First-principles data

CaSnF$_{6}$ (R$\bar{3}$, #148) was studied in r²SCAN+rVV10, where its volume equals 14.9 Å³ per atom. InIrO$_{4}$ (P2$_{1}$/c, #14) was studied in r²SCAN, where its elongation of the equilibrium shape equals 1.42, its flatness of the equilibrium shape equals 1.02, its share of the equilibrium shape on its main form of face equals 56 %, its mean surface energy of the equilibrium shape equals 1.31 J/m², its formation energy of a 5 nm particle equals -1.093 eV per atom and its sphericity of the equilibrium shape equals 0.88. Within r²SCAN, Vac$_{O}^{0}$ in BaSr$_{2}$Sn$_{3}$O$_{9}$ (C2, #5) is found to have a change of the net moment by a vacancy of 0.00 μB. Ba$_{2}$SrTeO$_{6}$ (R$\bar{3}$, #148) was studied in r²SCAN+U ΔSCF, scaled to measurement, where its estimated energy of Ce³⁺'s lowest 4f-5d absorption equals 3.35 eV. Within r²SCAN+rVV10, ordered Hg$_{0.6}$Zn$_{0.4}$Te$_{0.2}$Se$_{0.8}$ (Imm2, #44) is found to have a density of 7.22 g/cm³, an energy above competing phases of 40 meV/atom, a cohesive energy of 2.32 eV/atom and a states at Fermi level of 0.01 per eV per atom. BaSiTeO$_{6}$ (P312, #149) was studied in HSE, where its formation energy equals -2.16 eV per atom. As measured, SnO2 (Pbcn) has a band gap of 3.74 eV (film, optical transmission). Within HSE, α-PbO2-type stannic oxide (Pbcn, #60) is found to have a computed band gap of 3.13 eV. The (011) surface of Ni3IrSi4 (P21/m) (no spin) was studied in RPBE, where its surface energy equals 1.53 J/m². In experiments on Pd (fcc, Fm-3m), the mean surface energy is 2.1 J/m². Within r²SCAN, palladium(331) (Fm$\bar{3}$m, #225) is found to have a surface energy of 1.77 J/m². Experimentally, Cs3Sb2I9 (P-3m1) has a band gap of 2.04 eV (2D layered, approximate). Within HSE, cesium antimony iodide (P$\bar{3}$m1, #164) is found to have a computed band gap of 1.84 eV. C$_{6}$O$_{3}$N$_{6}$(0001) (P6$_{3}$/m, #176) was studied in r²SCAN+rVV10, where its surface energy equals 0.11 J/m². Within r²SCAN+rVV10, K$_{2}$Pd$_{2}$Ge (I4/mmm, #139) is found to have a density of 4.72 g/cm³, an energy above competing phases of 171 meV/atom, a cohesive energy of 3.11 eV/atom and a states at Fermi level of 0.58 per eV per atom. Mg$_{2}$TeO$_{5}$ (C2/c, #15) was studied in HSE, where its net magnetic moment equals 0.00 μB per atom. Within r²SCAN, ordered AgIn$_{0.5}$Al$_{0.5}$O$_{2}$ (P$\bar{3}$m1, #164) is found to have a formation energy of -1.62 eV per atom. Within r²SCAN+rVV10, KAg$_{3}$Te$_{2}$ (P$\bar{1}$, #2) (nonmagnetic calculation) is found to have a formation energy of -0.44 eV per atom. Ni$_{2}$Zn$_{3}$Ge(100) (Fd$\bar{3}$m, #227) was studied in the study of adsorption in HSE06+D4 (starting from r²SCAN's structures), where its adsorption energy of COOH by HSE06+D4 equals -1.23 eV, its adsorption energy of COOH less that of HCOO by HSE06+D4 equals 0.90 eV and its adsorption energy of HCOO by HSE06+D4 equals -2.14 eV.